{"compound": "LaB3O6 (lanthanum metaborate)", "space_group": "Cc, no. 9", "method": "HSE06", "volume [Å³/atom]": 9.4, "lab value": "LaB3O6 (C2/c): volume = 10.60 Å³/atom (diffraction)"}